compound, space group, system, theory, result, expt.
antiperovskite Sr₃NSb, -, -, HSE06, calculated VBM–CBM gap 0.93 eV, "band gap = 1.15 eV (powder, diffuse reflectance)"
Al1 As2 In2 N1, No. 119, -, PET-OMAD-S (machine-learned potential), ΔE_f -0.09 eV per atom, -
alpha-alane (aluminum trihydride), -, at 10 GPa, revPBE+D3(BJ), atomic volume 6.5 Å³/atom, "AlH3 (Pnnm) at ambient pressure: volume = 9.52 Å³/atom (293 K, diffraction)"
Al2 Ta1 Ti1, No. 123, -, PBEsol, density of states N(E) averaged over approximately E_F ± 0.2 eV 0.675 states/eV per atom; modulus of rigidity (Hill average) 70.49 GPa; isotropic Young's modulus in the Voigt–Reuss–Hill (VRH) scheme 181.5 GPa; elastic constant C11 288.0 GPa; elastic constant C12 52.53 GPa; elastic constant C13 98.18 GPa, -
Ba2 O3 Pd1, No. 71, -, PBEsol, B_0 100 GPa, -
beta-strontium carbodiimide, -, ε_biax = -0.8% in the (0001) plane, LDA, atomic volume 16.2 Å³/atom, "unstrained SrCN2 (R-3m): volume = 17.12 Å³/atom (293 K, diffraction)"
Cd1 S1 Se2 Zn2, No. 119, -, PET-OMat-S (machine-learned potential), elastic constant C44 31.56 GPa; Hill-averaged Poisson ratio 0.309; aggregate compressional wave velocity V_P 4.179 km s⁻¹; v_t (polycrystal) 2.195 km s⁻¹; Debye temperature from elastic wave velocities 252.2 K, -
Al2 Ir1 Rh1, No. 123, -, r2SCAN, atomic volume 13.3 Å³/atom, -
P1 Sr1, No. 189, -, PET-OMAD-S (machine-learned potential), elastic constant C44 34.28 GPa; Hill-averaged Poisson ratio 0.251; aggregate compressional wave velocity V_P 4.796 km s⁻¹; v_t (polycrystal) 2.765 km s⁻¹; Debye temperature from elastic wave velocities 303.0 K, -
Be1 Cd1 S1 Se1, No. 156, ε_biax = -1.5% in the (0001) plane, LDA, calculated minimum direct band gap 0.681 eV, -
zinc-blende beryllium selenide, -, at 12 GPa, PBE, atomic volume 15.3 Å³/atom, -
zinc-blende ZnSe, No. 216, at 1 GPa, Stillinger-Weber (force field), atomic volume 22.4 Å³/atom, ZnSe (F-43m) at ambient pressure: volume = 22.76 Å³/atom (diffraction)
2H-elemental silicon, -, ε_biax = -3% in the (101̄0) plane, WC, atomic volume 19.5 Å³/atom, "unstrained Si (Fd-3m): volume = 20.02 Å³/atom (300 K, diffraction)"
pyrite-type osmium diselenide, -, -, PET-OMAD-S (machine-learned potential), aggregate compressional wave velocity V_P 5.126 km s⁻¹; v_t (polycrystal) 2.982 km s⁻¹; Debye temperature from elastic wave velocities 380.0 K, -
hexagonal close-packed metallic silver, -, uniaxial [11̄00] strain of +3%, PBEsol, atomic volume 16.9 Å³/atom, unstrained Ag (P63/mmc): volume = 17.81 Å³/atom (diffraction)
Ba2N, R-3m, at 2 GPa, r2SCAN, resistivity–mean free path product in the basal plane 24.35 10⁻¹⁶ Ω m²; ρ_0λ along c 100.7 10⁻¹⁶ Ω m², -